crystal, space group, system, theory, remark, result, measured
Au2AgIn2Sn, P-4m2, "Zn substituting for Au, 1 in 8", r2SCAN meta-GGA, -, density of states N(E) averaged over approximately EF ± 0.4 eV 0.339 states/eV per atom, -
SrAg8Ga4, C2/m, "neutral Ag vacancy (V_Ag) (14-fold site), 26 atoms per supercell", r2SCAN meta-GGA, -, density of states N(E) averaged over approximately EF ± 0.4 eV 0.300 states/eV per atom, -
Nb4Mo5, I4/mmm, "Hf-for-Nb substitution (Hf_Nb), substituted fraction x = 1/12", r2SCAN meta-GGA, -, energy of substitution 0.32 eV, -
Ca3Zn, Cmcm, "Zr substituting for Ca (6-fold site), 1 in 18", DFT (PBEsol), -, lattice parameter a 3.983 Å; lattice constant b 12.81 Å; c 9.829 Å; mean distance between the dopant and its 2 nearest neighbours 2.751 Å; lattice volume change on a per-atom basis -3.989 %, -
BaMgAl2, C2/m, -, HSE06 hybrid DFT, -, theoretical bandgap energy 0.00 eV, -
AgCu3In, P-1, "neutral Cu vacancy (V_Cu) (site 3 of 4), 30 atoms per supercell", DFT (PBEsol), -, average outward movement of the atoms coordinating the defect site -0.020 Å; max. displacement of host atoms 0.089 Å, -
D03 Fe3Ga, -, -, optB88-vdW, -, density of states N(E) averaged over approximately EF ± 0.4 eV 1.036 states/eV per atom; spin polarization near the Fermi level -22.46 %; maximum local spin moment 2.330 μ_B, ordered moment = 1.7 μB (for Fe)
Ca2CuZn4Ge3, P-4m2, "neutral native Cu interstitial (Cu_i), 30 atoms per supercell", r2SCAN meta-GGA, -, density of states N(E) averaged over approximately EF ± 0.4 eV 0.228 states/eV per atom, -
MgRuO4, -, "(001) thin film, ca. 10 Å thick, in the ordered crystal's own setting, outermost O sites occupied by Se", DFT (PBEsol), -, mean nearest-neighbour (NN) spacing 1.970 Å; vertical distance between the top and bottom atoms 10.92 Å; nearest-neighbor distance between a substituted site and the rest of the film 2.362 Å, -
Y4FeZn3, P4/mmm, "Mg-for-Zn substitution (Mg_Zn) (14-fold site), substituted fraction x = 1/12", HSE06 hybrid DFT, doubtful: the cell isn't fully relaxed, energy of substitution 0.37 eV, -
Heusler ZrRu2Sn, -, "neutral Ru on the Sn site (Ru_Sn), 32 atoms per supercell", r2SCAN meta-GGA, "doubtful: the average over energy may be far from the value at the Fermi level itself, and can even change the other way", density of states N(E) averaged over approximately EF ± 0.4 eV 0.309 states/eV per atom, -
NaTiIrSn, F-43m, -, SCAN+rVV10, -, strong-absorption edge at α = 10 × 10⁴ cm⁻¹ 1.699 eV; R at 589 nm 58.77 %; real part of the complex refractive index at 589 nm 6.033; extinction coefficient at 589 nm 3.011; real part of the complex refractive index at 193 nm 1.906; extinction coefficient at 193 nm 2.304, -